First-principles data

Q: What does r2SCANh give for monoclinic Rb2Mo3O10 (space group No. 15)?
A: The mean atomic volume is 18 A^3/atom.

Q: What does DFT-r2SCAN give for monoclinic Cd2Zn2TeSe3 (space group No. 5)?
A: The mean atomic volume is 27 A^3/atom.

Q: What does DFT-r2SCAN give for tetragonal Ta8Mn (space group No. 139)?
A: The mean atomic volume is 17 A^3/atom.

Q: What does B3LYP give for Y2ScN3 (space group P-3m1)?
A: The mean atomic volume is 14 A^3/atom.

Task: estimate the DFT-r2SCAN result for orthorhombic Sc3AgS (space group No. 63).
Answer: mean atomic volume 21 A^3/atom

Task: estimate the r2SCAN+rVV10 result for tetragonal Cu2BeSiTe4 (space group No. 82).
Answer: mean atomic volume 25 A^3/atom

Q: What does DFT-r2SCAN give for hexagonal SrGa2O4 (space group No. 173)?
A: The mean atomic volume is 15 A^3/atom.
Experiment gives SrGa2O4 (P21/c) a volume of 14.42 Å³/atom (diffraction).

Task: estimate the DFT-r2SCAN result for orthorhombic NbVW2 (space group No. 71).
Answer: mean atomic volume 16 A^3/atom